Calculated properties

Calculations on pyrophanite (manganese titanate) (space group No. 148) with HSEsol (remark: the highest of several in any direction) yield a longitudinal optical phonon frequency at the Γ point of 776 cm-1.

Calculations on Mn4Nb2O9 (space group No. 165) with RPBE yield a spin contribution to the Mn magnetic moment of 4.06 μ_B. When it is measured, the ordered moment is 5 μB (trigonal, for Mn, 4.2 K).

With GGA-PBEsol, we obtain for spinel-type potassium tetracyanocadmate an elastic tensor component C33 of 21.6 GPa, an elastic tensor component C44 of 2.9 GPa and an elastic tensor component C66 of 2.9 GPa.

Calculations on LiIn (space group Fd-3m) with r2SCAN+D4 yield a ΔH_f of -0.4 eV atom⁻¹.

With BEEF-vdW, we obtain for Yb (ytterbium) (space group No. 225) a P-wave velocity of 2.11 km s⁻¹, a transverse acoustic velocity of 1.27 km s⁻¹ and a θ_D of 117 K. Experiment gives Yb (fcc, Fm-3m) a longitudinal speed of sound of 1820 m/s. Experiment gives Yb (phase not stated) a Debye temperature of 117.6 K (4 K, calorimetric, effective value at T from lattice heat capacity, low-temperature calorimetry).

With MS2, we obtain for cubic Laves phase lanthanum dialuminide (space group No. 227) a compression modulus of 72 GPa. In experiments on it, the bulk modulus is 69 GPa.

With optB88-vdW, we obtain for MoPt (space group Pmma) a volume of 15 Å³ per atom.

Calculations on Rb2CuCl4 (space group Cmce) with GGA-PBE yield a spin contribution to the Cu magnetic moment of 0.52 μ_B.

Calculations on tetragonal BiOBr (space group P4/nmm) with revPBE (remark: it relaxed far from the starting structure) yield a computed energy gap of 2.4 eV. Measurements on it find a band gap of 2.83 eV (powder, diffuse reflectance).

With MS2, we obtain for otavite (CdCO3) (space group R-3c) a computed E_g^dir of 3.99 eV.

Calculations on BaFe2Se3 (space group Pnma) with GGA-PBEsol (remark: in its own antiferromagnetic order) yield a magnetic moment of 0.0 μ_B/atom.

Calculations on pyrite-type ruthenium dioxide with B3LYP yield a ΔH_f of -1.1 eV atom⁻¹. In the lab, RuO2 (tetragonal, P42/mnm) shows a formation enthalpy of -305 kJ/mol (298 K).